- Heusler FeCo2Ge (Fm-3m), at a pressure of 2.5 GPa: PBE (remark: doubtful) electronic DOS in a window of about ±0.2 eV centered on the Fermi energy 0.766 states/eV per atom, degree of spin polarisation around EF -50.16 %
- NaCrSn2O6 (C2/c): PBE+U net magnetization 0.30 μ_B/atom
- PbFe2TiO6 (R3): PBE (remark: doubtful) electron effective mass 4.36 m₀
- MoSSe (P-6m2), P-6m2 order with 5% unlike pairs: GFN1-xTB (tight binding) (remark: doubtful: it relaxed to a cell whose proportions differ from the given one's by over 8%) relative energy vs. P3m1 ordering 2.665 meV per atom
- GeSnSTe (P4/mmm): SCAN (remark: doubtful: it includes the strain energy of another functional's geometry) enthalpy of formation -0.05 eV atom⁻¹
- TiO2 (Fd-3m), +1.5% biaxial strain in the (001) plane: GFN1-xTB (tight binding) calculated lowest direct band-gap energy E_dir 3.127 eV; vs observed: unstrained TiO2 (anatase, I41/amd): smallest direct gap = 3.98 eV (experiment quoted from earlier work)
- Th (thorium) (Fm-3m), initial structure: I4/mmm: PBEsol bulk modulus 59 GPa; vs observed: bulk modulus = 54 GPa (isothermal, piston-cylinder compression)
- ordered W0.5Mo0.5N (P3m1), +1% (10-10) biaxial strain: PBE lattice parameter c 6.422 Å, crystallographic density Dx 10.66 g/cm^3, average nearest-neighbor distance 2.012 Å, shortest Mo nearest-neighbour distance 2.023 Å, maximum first-shell Mo–neighbour separation r_max 2.073 Å, strain along the (10-10) plane normal -1.144 %
- wurtzite CdSe (P63mc): MACE-MPA-0+D3(BJ) (machine-learned potential) arithmetic mean of the Voigt and Reuss shear moduli 11.58 GPa, E_Hill 31.96 GPa, c11 59.67 GPa, c12 39.03 GPa, c13 31.31 GPa, c33 75.14 GPa; vs observed: shear modulus = 15.29 GPa (polycrystal, 295 K, from pulse-echo speeds of sound), Young's modulus = 42 GPa, C11 = 74.9 GPa (single crystal, 300 K), C12 = 45.2 GPa (single crystal, 298 K), C13 = 38.9 GPa, C33 = 84.3 GPa
- Fe2PtPd (I4/mmm): EAM (force field) (remark: without LO-TO splitting) maximum zone-center phonon frequency (no LO-TO splitting) 247 cm-1
- fluorite-type CoSi2 (Fm-3m): PBE V/N 12.9 A^3/atom; vs observed: volume = 12.87 Å³/atom (diffraction)
- La2PtAlSn2 (Imm2), +2.4% biaxial strain in (001), no Poisson relaxation: SevenNet-l3i5 (machine-learned potential) E(ε) − E(0) 13.01 meV per atom, half-trace of the in-plane stress tensor (compression negative) 3.079 GPa
- BiSbSe3 (R3m): r2SCAN+rVV10 directionally averaged hole effective mass (harmonic mean) 0.235 m₀
- MnTe (manganese telluride) (P63/mmc), +1.2% (0001) biaxial strain: r2SCAN electronic DOS in a window of about ±0.2 eV centered on the Fermi energy 0.881 states/eV per atom, average vF 3.288 10⁵ m/s, degree of spin polarisation around EF -40.53 %, largest on-site spin moment 3.200 μB; vs observed: unstrained MnTe (NiAs type, P63/mmc): ordered moment = 5 μB (for Mn)
- antifluorite potassium selenide: PBEsol+SOC (remark: doubtful) directionally averaged hole effective mass (harmonic mean) 2.818 m₀
- ZrSiN2O (Cc): HSE06@PBE calculated lowest direct band-gap energy E_dir 4.897 eV